Computed values

Hf2MnRh in P4/mmm; r²SCAN; atomic volume 16.2 Å^3/atom
Sr2SeF2 in I4/mmm; ωB97X; atomic volume 21.0 Å^3/atom
H<sub>2</sub>Pb<sub>2</sub>SOI<sub>2</sub> in Cm; r2SCAN+rVV10; atomic volume 24.6 Å^3/atom
Mg<sub>2</sub>CdZn<sub>2</sub>Se<sub>5</sub> in R3m, biaxial ε<sub>∥</sub> = +0.5%, (0001) plane; GGA-PBEsol; atomic volume 25.1 Å^3/atom
LuTaSe<sub>4</sub> in C2/c; r²SCAN; atomic volume 24.2 Å^3/atom
BaZn<sub>2</sub>O<sub>3</sub> in Immm; GGA-PBEsol; atomic volume 13.1 Å^3/atom
MgZnGe2As4 in I-4; HSE; atomic volume 23.7 Å^3/atom
TaIr in Cmcm; rev-vdW-DF2; atomic volume 16.4 Å^3/atom; vs lab value: TaIr (Pmma): volume = 15.47 Å³/atom (diffraction)
RePd8 in I4/mmm; GGA-PBEsol; atomic volume 14.5 Å^3/atom
CaZr2Ir2 in I4/mmm, +1.5% biaxial strain in the (001) plane; r²SCAN; atomic volume 22.7 Å^3/atom
In<sub>2</sub>GaTe<sub>3</sub> in P-3m1, biaxial ε<sub>∥</sub> = +2%, (0001) plane; PET-MAD-S 1.6 (machine-learned potential); atomic volume 29.2 Å^3/atom
Pt<sub>2</sub>CuGa in P4/mmm; LDA; atomic volume 13.5 Å^3/atom